{"formula": "FePtPd₃Cu₃", "sg": "Pmm2", "xc": "EAM (force field)", "shear modulus (Hill average) [GPa]": 47.76, "Young's modulus (Hill average) [GPa]": 129.2, "Poisson's ratio (Hill average)": 0.352, "longitudinal speed of sound in a polycrystal [km/s]": 4.188, "transverse speed of sound in a polycrystal [km/s]": 2.002, "elastic Debye temperature [K]": 283.2}
{"formula": "ordered Hg₀.₆Zn₀.₄S", "sg": "R3m", "xc": "Stillinger-Weber (force field)", "shear modulus (Hill average) [GPa]": 27.60, "Young's modulus (Hill average) [GPa]": 74.55, "elastic constant C11 [GPa]": 126.2, "elastic constant C12 [GPa]": 63.61, "elastic constant C13 [GPa]": 60.49, "elastic constant C33 [GPa]": 125.7}
{"formula": "LaNbP₂", "sg": "R3̄m", "case": "in the LaHfP₂ lattice", "xc": "PET-MAD-S 1.6 (machine-learned potential)", "shear modulus (Hill average) [GPa]": 56.68, "Young's modulus (Hill average) [GPa]": 138.3, "elastic constant C11 [GPa]": 147.4, "elastic constant C12 [GPa]": 37.79, "elastic constant C13 [GPa]": 56.86, "elastic constant C33 [GPa]": 145.2}
{"formula": "Nb₂Co₂GeGa", "sg": "Pmc2₁", "xc": "MACE-MPA-0 (machine-learned potential)", "shear modulus (Hill average) [GPa]": 57.27, "Young's modulus (Hill average) [GPa]": 155.6, "Poisson's ratio (Hill average)": 0.358, "longitudinal speed of sound in a polycrystal [km/s]": 5.486, "transverse speed of sound in a polycrystal [km/s]": 2.579, "elastic Debye temperature [K]": 355.8}
{"formula": "Ag₃PSe₄", "sg": "P4̄3m", "xc": "PET-MAD-S 1.6 (machine-learned potential)", "shear modulus (Hill average) [GPa]": 11.98, "Young's modulus (Hill average) [GPa]": 33.25, "elastic constant C11 [GPa]": 61.23, "elastic constant C12 [GPa]": 43.79, "elastic constant C44 [GPa]": 14.81, "Poisson's ratio (Hill average)": 0.388}
{"formula": "Pt₂Ni₃B₂", "sg": "C2/m", "xc": "MACE-MPA-0 (machine-learned potential)", "shear modulus (Hill average) [GPa]": 62.47, "Young's modulus (Hill average) [GPa]": 171.6, "Poisson's ratio (Hill average)": 0.373, "longitudinal speed of sound in a polycrystal [km/s]": 4.875, "transverse speed of sound in a polycrystal [km/s]": 2.191, "elastic Debye temperature [K]": 333.7}
{"formula": "Ir₂Pt", "sg": "P3̄m1", "xc": "PET-OMat-S (machine-learned potential)", "shear modulus (Hill average) [GPa]": 135.1, "Young's modulus (Hill average) [GPa]": 352.1, "elastic constant C11 [GPa]": 498.4, "elastic constant C12 [GPa]": 217.8, "elastic constant C13 [GPa]": 184.6, "elastic constant C33 [GPa]": 508.7}
{"formula": "SrCu₃Ge₄O₁₂", "sg": "Im3̄", "case": "in the SrCu₃Sn₄O₁₂ lattice", "xc": "DFT-r2SCAN", "remark": "doubtful: two programs disagree under PBEsol", "shear modulus (Hill average) [GPa]": 56.23, "Young's modulus (Hill average) [GPa]": 138.0, "elastic constant C11 [GPa]": 189.5, "elastic constant C12 [GPa]": 31.80, "elastic constant C44 [GPa]": 44.73, "Poisson's ratio (Hill average)": 0.227}
{"formula": "Cr₅Ru₃", "sg": "Cmmm", "xc": "MACE-MPA-0 (machine-learned potential)", "shear modulus (Hill average) [GPa]": 52.86, "Young's modulus (Hill average) [GPa]": 144.6, "Poisson's ratio (Hill average)": 0.368, "longitudinal speed of sound in a polycrystal [km/s]": 5.255, "transverse speed of sound in a polycrystal [km/s]": 2.403, "elastic Debye temperature [K]": 345.0}
{"formula": "ZrZnSnAl", "sg": "Pmmm", "xc": "PET-OMat-S (machine-learned potential)", "shear modulus (Hill average) [GPa]": 34.37, "Young's modulus (Hill average) [GPa]": 90.36, "Poisson's ratio (Hill average)": 0.315, "longitudinal speed of sound in a polycrystal [km/s]": 4.388, "transverse speed of sound in a polycrystal [km/s]": 2.282, "elastic Debye temperature [K]": 284.9}
{"formula": "BiSF", "sg": "Pnma", "xc": "rev-vdW-DF2", "shear modulus (Hill average) [GPa]": 33.43, "Young's modulus (Hill average) [GPa]": 81.52, "Poisson's ratio (Hill average)": 0.219, "longitudinal speed of sound in a polycrystal [km/s]": 3.498, "transverse speed of sound in a polycrystal [km/s]": 2.098}
{"formula": "Hf2SnS2Se4", "sg": "P3m1", "xc": "PET-OMat-S+D3(BJ) (machine-learned potential)", "shear modulus (Hill average) [GPa]": 25.40, "Young's modulus (Hill average) [GPa]": 62.94, "elastic constant C11 [GPa]": 126.6, "elastic constant C12 [GPa]": 33.95, "elastic constant C13 [GPa]": 13.58, "elastic constant C33 [GPa]": 42.93}
{"formula": "FrK₂AgAu₂Sb₂", "sg": "C2/m", "xc": "PET-MAD-S 1.6+D3(BJ) (machine-learned potential)", "shear modulus (Hill average) [GPa]": 11.11, "Young's modulus (Hill average) [GPa]": 28.78, "Poisson's ratio (Hill average)": 0.295, "longitudinal speed of sound in a polycrystal [km/s]": 2.378, "transverse speed of sound in a polycrystal [km/s]": 1.282, "elastic Debye temperature [K]": 134.0}
{"formula": "A15 V3Au", "sg": "Pm-3n", "xc": "PET-OMat-S (machine-learned potential)", "shear modulus (Hill average) [GPa]": 57.48, "Young's modulus (Hill average) [GPa]": 155.6, "elastic constant C11 [GPa]": 327.8, "elastic constant C12 [GPa]": 101.1, "elastic constant C44 [GPa]": 35.15, "Poisson's ratio (Hill average)": 0.353}
{"formula": "hafnium disulfide", "sg": "Pca2₁", "xc": "PET-OMat-S (machine-learned potential)", "shear modulus (Hill average) [GPa]": 43.55, "Young's modulus (Hill average) [GPa]": 113.8, "Poisson's ratio (Hill average)": 0.307, "longitudinal speed of sound in a polycrystal [km/s]": 4.809, "transverse speed of sound in a polycrystal [km/s]": 2.538, "elastic Debye temperature [K]": 311.9}
{"formula": "La₆FeCoC₈", "sg": "P1̄", "xc": "PET-OMat-S (machine-learned potential)", "shear modulus (Hill average) [GPa]": 26.63, "Young's modulus (Hill average) [GPa]": 72.66, "Poisson's ratio (Hill average)": 0.364, "longitudinal speed of sound in a polycrystal [km/s]": 4.446, "transverse speed of sound in a polycrystal [km/s]": 2.054, "elastic Debye temperature [K]": 267.0}
{"formula": "Cr₆GaP", "sg": "Pm3̄", "xc": "SevenNet-l3i5 (machine-learned potential)", "shear modulus (Hill average) [GPa]": 69.71, "Young's modulus (Hill average) [GPa]": 192.5, "elastic constant C11 [GPa]": 387.6, "elastic constant C12 [GPa]": 209.9, "elastic constant C44 [GPa]": 59.23, "Poisson's ratio (Hill average)": 0.381}
{"formula": "Ti₃PbO", "sg": "Pm3̄m", "xc": "SevenNet-0 (machine-learned potential)", "shear modulus (Hill average) [GPa]": 47.21, "Young's modulus (Hill average) [GPa]": 130.6, "elastic constant C11 [GPa]": 230.0, "elastic constant C12 [GPa]": 164.4, "elastic constant C44 [GPa]": 60.25, "Poisson's ratio (Hill average)": 0.383}
{"formula": "yttrium orthovanadate", "sg": "I4₁/amd", "xc": "DFT-r2SCAN", "shear modulus (Hill average) [GPa]": 53.33, "Young's modulus (Hill average) [GPa]": 142.0, "elastic constant C11 [GPa]": 254.2, "elastic constant C12 [GPa]": 50.26, "elastic constant C13 [GPa]": 88.64, "measured": "Young's modulus 133 GPa, C11 244.5 GPa (zircon, 300 K, ultrasonic), C12 48.9 GPa, C13 81.2 GPa"}
{"formula": "Ga₅N₂P₂As", "sg": "C222₁", "xc": "PET-OMat-S+D3(BJ) (machine-learned potential)", "shear modulus (Hill average) [GPa]": 55.49, "Young's modulus (Hill average) [GPa]": 140.8, "highest zone-centre vibration of the computed cell [cm⁻¹]": 536.8, "energy relative to the Imm2 order [meV/atom]": -0.494, "Poisson's ratio (Hill average)": 0.269, "Vickers hardness (empirical estimate) [GPa]": 8.379}
{"formula": "BaAg₂Ga", "sg": "R3̄m", "xc": "PET-OMAD-S (machine-learned potential)", "shear modulus (Hill average) [GPa]": 16.37, "Young's modulus (Hill average) [GPa]": 43.70, "elastic constant C11 [GPa]": 84.83, "elastic constant C12 [GPa]": 43.85, "elastic constant C13 [GPa]": 22.43, "elastic constant C33 [GPa]": 61.89}
{"formula": "La₂NAs", "sg": "P4/mmm", "xc": "DFT-r2SCAN", "shear modulus (Hill average) [GPa]": 54.92, "Young's modulus (Hill average) [GPa]": 136.0, "elastic constant C11 [GPa]": 157.0, "elastic constant C12 [GPa]": 62.06, "elastic constant C13 [GPa]": 40.04, "elastic constant C33 [GPa]": 180.2}
{"formula": "Fe₂Co₄AlIn", "sg": "P4/nmm", "xc": "SevenNet-l3i5 (machine-learned potential)", "shear modulus (Hill average) [GPa]": 57.87, "Young's modulus (Hill average) [GPa]": 158.3, "elastic constant C11 [GPa]": 315.6, "elastic constant C12 [GPa]": 107.5, "elastic constant C13 [GPa]": 178.3, "elastic constant C33 [GPa]": 232.8}
{"formula": "lithium aluminum selenide", "sg": "Aem2", "xc": "DFT-PBEsol", "shear modulus (Hill average) [GPa]": 15.87, "Young's modulus (Hill average) [GPa]": 41.74, "highest zone-centre vibration of the computed cell [cm⁻¹]": 419.8, "median energy of the optical transitions [eV]": 5.774, "energy relative to the I-42d order [meV/atom]": 49.01, "Poisson's ratio (Hill average)": 0.315}
{"formula": "MoRu₄Ge₃", "sg": "I4/mmm", "xc": "PET-OMat-S (machine-learned potential)", "shear modulus (Hill average) [GPa]": 46.39, "Young's modulus (Hill average) [GPa]": 129.7, "elastic constant C11 [GPa]": 271.3, "elastic constant C12 [GPa]": 156.7, "elastic constant C13 [GPa]": 194.4, "elastic constant C33 [GPa]": 276.0}
{"formula": "Ba₂AlO₄", "sg": "I4/mmm", "xc": "DFT-HSE06", "remark": "doubtful: the run may have ended in a false, metastable or unconverged electronic or spin state", "shear modulus (Hill average) [GPa]": 48.53, "Young's modulus (Hill average) [GPa]": 124.3, "elastic constant C12 [GPa]": 88.73, "elastic constant C13 [GPa]": 56.02}
{"formula": "TaMnNiRh", "sg": "I4̄m2", "xc": "PET-OMat-S (machine-learned potential)", "shear modulus (Hill average) [GPa]": 72.97, "Young's modulus (Hill average) [GPa]": 191.5, "highest zone-centre vibration of the computed cell [cm⁻¹]": 233.3, "Poisson's ratio (Hill average)": 0.312, "longitudinal speed of sound in a polycrystal [km/s]": 4.753, "transverse speed of sound in a polycrystal [km/s]": 2.482}
{"formula": "MgHg₂S₂Se", "sg": "Cmc2₁", "xc": "PET-OMat-S (machine-learned potential)", "shear modulus (Hill average) [GPa]": 16.23, "Young's modulus (Hill average) [GPa]": 43.74, "Poisson's ratio (Hill average)": 0.348, "longitudinal speed of sound in a polycrystal [km/s]": 3.442, "transverse speed of sound in a polycrystal [km/s]": 1.664, "elastic Debye temperature [K]": 185.9}
{"formula": "SrNbNO₂", "sg": "P4/mmm", "xc": "DFT-r2SCAN", "shear modulus (Hill average) [GPa]": 124.6, "Young's modulus (Hill average) [GPa]": 308.9, "energy relative to the Ima2 structure [meV/atom]": 81.99, "Poisson's ratio (Hill average)": 0.240, "longitudinal speed of sound in a polycrystal [km/s]": 8.002}
{"formula": "Nb₆FeAl₂", "sg": "P6̄2m", "xc": "PET-OMat-S (machine-learned potential)", "shear modulus (Hill average) [GPa]": 67.64, "Young's modulus (Hill average) [GPa]": 178.6, "elastic constant C11 [GPa]": 258.9, "elastic constant C12 [GPa]": 95.84, "elastic constant C13 [GPa]": 141.3, "elastic constant C33 [GPa]": 217.7}
{"formula": "TiRhCu2Ni2", "sg": "Imm2", "xc": "PET-OMat-S (machine-learned potential)", "shear modulus (Hill average) [GPa]": 78.96, "Young's modulus (Hill average) [GPa]": 207.3, "Poisson's ratio (Hill average)": 0.313, "longitudinal speed of sound in a polycrystal [km/s]": 5.737, "transverse speed of sound in a polycrystal [km/s]": 2.993, "elastic Debye temperature [K]": 430.6}
{"formula": "Ti5Sn", "sg": "Cmmm", "xc": "HISS", "shear modulus (Hill average) [GPa]": 68.08, "Young's modulus (Hill average) [GPa]": 172.6, "Poisson's ratio (Hill average)": 0.268, "longitudinal speed of sound in a polycrystal [km/s]": 6.184, "transverse speed of sound in a polycrystal [km/s]": 3.482, "elastic Debye temperature [K]": 443.0}